As measured, Ir (Fm-3m) has a volume of 14.15 Å³/atom (diffraction). With LAK, we obtain for Ir a volume of 14.6 Å³/atom.
Experimentally, K1.5Na0.5CrO4 (P-3m1) at ambient pressure has a volume of 15.96 Å³/atom (diffraction). Calculations on ordered K1.5Na0.5CrO4 (space group P-3m1) (P = 3 GPa) with DFT (PBE) yield a volume of 15.3 Å³/atom.